Simulation summary

HSE06@PBE gives Li2TaNbO6 (space group R-3) (-1% biaxial strain in the (0001) plane) a calculated min. direct gap of 4.984 eV. r²SCAN gives F2 Fe1 O2 Sb1 (space group C2/c, no. 15) ((100) plane strained biaxially by +2%) (remark: doubtful) a calculated min. direct gap of 1.088 eV. GGA-PBE gives a sheet of InGaTe2 (remark: doubtful) an electron affinity (EA) of 4.22 eV. MACE-MPA-0 (machine-learned potential) gives YAuOSe (space group R3m) a wavenumber of the lowest-lying optical phonon at the Brillouin zone centre (negative if imaginary) of 29.14 cm⁻¹. GGA-PBE gives O1 Se1 Zr1 (space group F4̄3m, no. 216) an enthalpy of formation of -1.45 eV atom⁻¹. rVV10 predicts that Re1 S7 Te1 W3 (space group P3m1, no. 156) has a crystallographic density Dx of 7.811 g cm⁻³, an average distance from each atom to its closest neighbor of 2.467 Å, a cell parameter a of 3.228 Å, a unit-cell parameter c of 25.67 Å and a mean distance d_avg of the 6 nearest atoms from the W site of 2.444 Å. PBE+D3(BJ) predicts that wurtzite CdSe (space group P6₃mc, no. 186) ((112̄0) plane strained biaxially by -0.8%) has an E_strain of 0.715 meV/atom and an avg. in-plane stress (+ = tension) of -0.491 GPa. PBE+U gives F8 Li5 Mn1 (space group Cmmm, no. 65) a calculated band gap on the k-point mesh, which may exceed the true gap (0 if below 0.1 eV) of 1.97 eV. GGA-PBE gives Cl6 Mo1 Rb2 (space group Fm3̄m, no. 225) an atomic volume of 29.6 Å³/atom. GGA-PBEsol gives Al7 Co1 (space group P2/m, no. 10) ((001) plane strained biaxially by +1.5%) a cell parameter a of 4.790 Å, a lattice constant b of 2.849 Å, a unit-cell parameter c of 8.824 Å, a crystallographic density Dx of 3.418 g cm⁻³, an average distance from each atom to its closest neighbor of 2.654 Å and a d_min(Al–first shell) of 2.560 Å. GGA-PBEsol gives ferroelectric NaNO₂ (under uniaxial strain of -0.8% in the [001] direction) a maximum first-shell O–neighbour separation r_max of 1.267 Å and a mean transverse strain ε_trans of 0.165 %. vdW-DF-C09 predicts that H2 Li1 N1 (space group Fddd, no. 70) has an enthalpy of formation of -0.67 eV atom⁻¹. In the lab, H2 Li1 N1 (I-4) shows a formation enthalpy of -43.5 kcal/mol (298 K). r²SCAN+rVV10 gives ScAs2S4I (space group P4/mmm) (on the lattice of ScSb2S4I) a calculated band gap of 0.00 eV. GGA-PBE predicts that Co3 Ni3 W2 (space group Amm2, no. 38) (at the lattice parameters of W₂Rh₃Co₃) has a magnetic moment of 0.07 μB/atom. PET-OMAD-S (machine-learned potential) predicts that In4GaAlAs6 (space group P3m1) (remark: without LO-TO splitting) has a highest optical phonon frequency at Γ of 341 cm⁻¹. MACE-MPA-0 (machine-learned potential) predicts that Ag3 La1 Si2 (space group P6/mmm, no. 191) (remark: without LO-TO splitting) has a highest optical phonon frequency at Γ of 235 cm⁻¹. r²SCAN gives Mn1 O10 V4 (space group C2/m, no. 12) a magnetic moment of 0.47 μB/atom. r²SCAN predicts that Ge4 Mn2 O14 Pb3 (space group P321, no. 150) has a maximum spin magnetic moment on a single atom of 3.630 μB. GGA-PBEsol predicts that C40 CrSi₂ (uniaxial strain ∥ [0001]: +2.4%, transverse dimensions constant) (remark: without LO-TO splitting) has a highest optical phonon frequency at Γ of 461 cm⁻¹. Measurements on CrSi2 (P6222) find a highest zone-centre phonon of 456 cm⁻¹ (the highest Raman-active mode, at 295 K, by Raman spectroscopy, on a single crystal). WC gives Fe1 Mn1 Ni1 Pt1 (space group Pmmm, no. 47) (under uniaxial strain of +2.4% in the [100] direction) a magnetic moment of 1.72 μB/atom. GGA-PBEsol gives In1 N5 Y4 (space group R3̄m, no. 166) an average electron effective mass of 0.30 m₀. GGA-PBEsol predicts that K1 Lu1 O6 Sn2 (space group P4/mmm, no. 123) has a bulk modulus of 161 GPa. LDA predicts that wurtzite CuCl ((0001) plane strained biaxially by +1.5%) has a calculated min. direct gap of 1.041 eV. In experiments on unstrained CuCl (F-43m), the band gap is 3.31 eV. PW91 predicts that Fe1 Sn1 (space group P6/mmm, no. 191) (at the lattice parameters of FeGe) has a DOS near EF (about ±0.2 eV) of 0.847 states/eV per atom, a near-EF spin polarization of -65.10 % and a maximum spin magnetic moment on a single atom of 1.266 μB. Experiment gives unstrained Fe1 Sn1 (hexagonal kagome (CoSn type), P6/mmm) an ordered moment of 1.85 μB (for Fe, 100 K).